Calculated properties

orthorhombic VWNb2O8 (space group Cmm2, no. 35) | HSEsol (remark: not the ground state) | highest spin magnetic moment among all atomic sites: 1.471 μ_B
monoclinic Te11Se (space group C2, no. 5), -1% biaxial strain in the (001) plane | PBEsol (remark: doubtful) | elastic strain energy: 1.049 meV/atom
cubic In14CoFe6Zr9 (space group Fm-3m, no. 225) | PBE | ΔEf: -0.24 eV atom⁻¹
SnMoSe4 (space group P2/m) | LDA (remark: doubtful: it includes the strain energy of another functional's geometry) | ΔEf: -0.32 eV atom⁻¹
monoclinic ordered Ba0.5Sr0.5TiO3 (space group Pm, no. 6), at 2 GPa | PBE+U (remark: doubtful) | volume: 12.6 Å3/atom
BaCuRuAs2 (space group I-4m2) | SevenNet-l3i5 (machine-learned potential) | ΔEf: -0.59 eV atom⁻¹
tetragonal ordered Mg0.5Cd0.25Zn0.25O (space group P4mm, no. 99), -0.8% uniaxial strain along [110] | LDA | calculated energy gap: 0.54 eV
magnesium oxide | PBE | volume: 9.8 Å3/atom [measured: volume 9.35 Å³/atom (300 K, diffraction)]
orthorhombic Sn2Cu3Ag3 (space group Pmm2, no. 25), at 10 GPa | PW91 | calculated energy gap: 0.00 eV
LiAlTi2O6 (space group Pmm2), at 6 GPa | PBE | calculated minimum direct energy gap: 1.710 eV
trigonal Hf3Sr2BaO9 (space group P-3m1, no. 164) | PBEsol | electron band mass: 0.46 m0
monoclinic ScB3O6 (space group C2, no. 5) | MACE-MPA-0 (machine-learned potential) (remark: without LO-TO splitting) | maximum zone-center phonon frequency (no LO-TO splitting): 1413 cm⁻¹
trigonal ordered In0.25Ga0.25Al0.5N (space group P3m1, no. 156), +1% uniaxial strain along [0001] | PBE (remark: doubtful) | ε(0): 10.7
In2TeS (space group R-3m), at 1 GPa | PBEsol | ΔV/V: -1.675 %
Ta6BSi2 (space group P-62m) | PET-OMat-S (machine-learned potential) | bulk modulus K: 210 GPa
trigonal ordered Si2.5Ge0.5C2 (space group P3m1, no. 156), at 12 GPa | GFN1-xTB (tight binding) (remark: doubtful: it relaxed to a cell whose proportions differ from the given one's by over 8%) | volume: 12.3 Å3/atom
trigonal ordered MoSe1.5Te0.5 (space group P3m1, no. 156), +1% uniaxial strain along [11-20], other dimensions held | PBE+D3(BJ) | calculated energy gap: 0.57 eV [measured: MoSe1.5Te0.5 (alloy, P63/mmc): optical gap 1.42 eV (1 layer, photoluminescence peak)]
rhombohedral VNa2TeO6 (space group R3, no. 146) | PBE+U | a: 5.277 Å | lattice parameter c: 16.06 Å
cubic ordered BaZr0.5Ti0.5O3 (space group Fm-3m, no. 225), +0.5% uniaxial strain along [001] | optB88-vdW (remark: doubtful: it includes the strain energy of another functional's geometry) | elastic strain energy: -1.226 meV/atom
tetragonal Ca4PBiO (space group I4mm, no. 107), -0.5% biaxial strain in the (100) plane | PBE | lattice parameter c: 16.26 Å | mass density: 4.016 g/cm³ | mean nearest-neighbour distance: 2.593 Å | minimum first-shell distance around P: 2.881 Å | maximum first-shell bond length around phosphorus: 3.709 Å | lattice strain perpendicular to the (100) planes: 0.261 %
tetragonal CuBa2TeSe6 (space group I4/m, no. 87), at 1 GPa | r2SCAN | a: 6.717 Å | lattice parameter c: 12.45 Å | mass density: 5.555 g/cm³ | mean nearest-neighbour distance: 2.704 Å | minimum first-shell distance around Cu: 2.378 Å | maximum first-shell bond length around copper: 2.378 Å
tetragonal SnCO4 (space group I-4, no. 82) | PBE | VRH shear modulus G: 17.11 GPa | Young's modulus (Voigt–Reuss–Hill average): 44.80 GPa | elastic stiffness constant C11: 77.87 GPa | elastic stiffness constant C12: 12.61 GPa | elastic stiffness constant C13: 33.29 GPa
GaAl2N3 (space group P3m1), +1% uniaxial strain along [0001] | PBEsol | electron band mass: 0.24 m0
TlAlPAs (space group Cc) | PET-OMat-S (machine-learned potential) | lowest Γ-point phonon frequency excluding acoustic modes (imaginary reported as negative): 45.43 cm⁻¹